Computed values

TiSiO4 [Cmmm] / r2SCAN+D3(BJ) / volume 9.0 Å³/atom
intermetallic Ta$_4$NbW$_5$ [P4/mmm] / PET-OMAD-S (machine-learned potential) / volume 16.5 Å³/atom
intermetallic YZrIr$_2$Al [I$\bar{4}$m2], uniaxial [001] strain of +2.4% / DFT-LDA / volume 19.1 Å³/atom
intermetallic Pt$_4$Cu [I4/mmm] / MACE-MPA-0 (machine-learned potential) / volume 15.0 Å³/atom
potassium lanthanum tetrafluoride [P4/mmm] / r²SCAN / volume 17.1 Å³/atom
BaAg2Br8 [I422], +1% uniaxial strain along [110] / r2SCAN50+SOC (remark: doubtful: it relaxed to a cell whose proportions differ from the given one's by over 8%) / volume 34.1 Å³/atom
GeGaSbS [P3m1] / r2SCAN+D3(BJ) / volume 25.8 Å³/atom
intermetallic RuCuAl [P4/nmm] / MS-B86bl / volume 12.8 Å³/atom
intermetallic Pt$_2$PdAl [Fmmm] / r²SCAN / volume 14.7 Å³/atom
platinum copper sulfide (PtCuS$_2$) [Pmna] / PET-OMAD-S (machine-learned potential) / volume 17.7 Å³/atom
intermetallic MgYPdGa [F$\bar{4}$3m] / HSE / volume 19.6 Å³/atom
TiNiSi-type TiPtGe / SOGGA / volume 15.2 Å³/atom
strontium indium selenide (SrIn$_2$Se$_4$) [I422] / GGA-PBEsol / volume 28.3 Å³/atom
Zr4N2AsSb [P-6m2] / SevenNet-l3i5 (machine-learned potential) (remark: doubtful: it relaxed to a cell whose proportions differ from the given one's by over 8%) / volume 16.7 Å³/atom
CsCl-type ScPd / DFT-LDA / volume 16.8 Å³/atom [measured: volume 17.69 Å³/atom (diffraction)]
thallium lead iodide (Tl$_2$PbI$_4$) [C2/m] / HSE (remark: doubtful: it relaxed to a cell whose proportions differ from the given one's by over 8%) / volume 47.5 Å³/atom